## tetragonal ZrTi2Ga4 (I4/mmm)
r2SCAN meta-GGA results
cell volume per atom: 16.5 Å^3/atom

## SmCrS3 (Pnma)
r2SCAN meta-GGA results
cell volume per atom: 18.7 Å^3/atom

## C15 ZrFe2 (Fd-3m)
r2SCAN meta-GGA results
maximum local magnetic moment: 2.51 μ_B
magnetic polarization J: 0.93 T
magnitude of the spin polarization at the Fermi level: 11 %
energy advantage of parallel spin alignment over the best alternative arrangement: 150.8 meV per magnetic atom
observed: ordered moment 1.56 μB (MgCu2 type, for Fe), saturation moment per atom 1.153 μB (single crystal, 4.2 K, saturation magnetization)

## tetragonal La8PbBi5 (I-4)
r2SCAN+rVV10 results
maximum local magnetic moment: 0.27 μ_B
magnetic polarization J: 0.11 T
magnitude of the spin polarization at the Fermi level: 51 %
energy advantage of parallel spin alignment over the best alternative arrangement: 12 meV per magnetic atom

## olivine-type Mg2SnS4
r2SCAN meta-GGA results
shear modulus μ: 29 GPa
Young's modulus: 73 GPa

## orthorhombic KNaSe3 (Cmc21), (112)-oriented surface
r2SCAN meta-GGA results
specific surface energy: 0.25 J/m²

## tetragonal Zn5SeS4 (I-4m2)
r2SCANh results
magnetization M: 0.00 μB per atom

## monoclinic Sr3Si2As4 (C2/c)
r2SCAN+rVV10 results
ρ_calc: 4.27 g/cc
energy above the convex hull of competing phases: -55 meV atom⁻¹
crystal binding energy relative to isolated atoms: 4.09 eV atom⁻¹

## cubic LiCuTe (F-43m), (110)-oriented surface
r2SCAN meta-GGA results
valence band maximum below the vacuum level: 4.17 eV

## tetragonal YIn(AsO4)2 (I-4m2)
r2SCAN meta-GGA results
ρ_calc: 5.28 g/cc
energy above the convex hull of competing phases: 27 meV atom⁻¹
crystal binding energy relative to isolated atoms: 5.00 eV atom⁻¹

## NiVO4 (Cmcm)
r2SCAN+U results
cell volume per atom: 11.2 Å^3/atom

## triclinic Cs3Mn3V4O16 (P-1)
r2SCAN+U results
cell volume per atom: 16.8 Å^3/atom
observed: volume 16.60 Å³/atom (diffraction)

## orthorhombic Co3Al2B2 (Cmmm)
r2SCAN meta-GGA results
cell volume per atom: 9.7 Å^3/atom

## triclinic Co2P3O10 (P-1)
r2SCAN+U+rVV10 results
shear modulus μ: 24 GPa
Young's modulus: 62 GPa

## rhombohedral MgGa2Te2S2 (R-3m)
r2SCAN+rVV10 results
theoretical bandgap: 1.74 eV

## monoclinic Mg2Cd3TeS4 (C2)
HSE06 hybrid DFT results
theoretical lowest direct bandgap: 2.60 eV
theoretical band gap including spin-orbit coupling: 2.50 eV

## Pt4Si (P4/nmm)
r2SCAN meta-GGA results
compression modulus: 242 GPa

## orthorhombic Ba3Al2N4 (Pnna)
r2SCAN meta-GGA results
shear modulus μ: 35 GPa
Young's modulus: 92 GPa

## rhombohedral Zr2V2C3 (R-3m)
r2SCAN meta-GGA results
shear modulus μ: 88 GPa
Young's modulus: 232 GPa

## monoclinic CsCO2F (P21/m)
diffusion Monte Carlo on cohesion (with LDA's fixed nodes) results
cohesive energy E_coh from diffusion quantum Monte Carlo: 4.88 eV atom⁻¹

## monoclinic BaBeSiO4 (Cm)
HSE06 hybrid DFT results
theoretical lowest direct bandgap: 6.38 eV
theoretical band gap including spin-orbit coupling: 6.32 eV

## La2Ni4GeP3 (P4mm)
PBEsol+DMFT at 600 K with a fixed double counting results
magnetic-ion contribution to the states at the poorer edge of the DMFT gap (0 if there is no gap or a wide band sets it): 0.00 %

## monoclinic NaCaSiO3(OH) (P21)
r2SCAN+rVV10 results
ρ_calc: 2.83 g/cc
crystal binding energy relative to isolated atoms: 5.40 eV atom⁻¹

## orthorhombic CaNiC2 (Amm2), (211)-oriented surface, without spin polarization
r2SCAN meta-GGA results
specific surface energy: 1.40 J/m²